DFT results

orthorhombic GdNiO3 (gadolinium nickelate) (Pnma) / DFT-PBEsol / length of lattice vector a 5.456 Å / unit cell dimension b 7.408 Å / c 5.202 Å; vs experimental value: a = 5.49, b = 7.512, c = 5.26 Å (powder, 303 K, synchrotron X-ray diffraction, on the paper's own axes)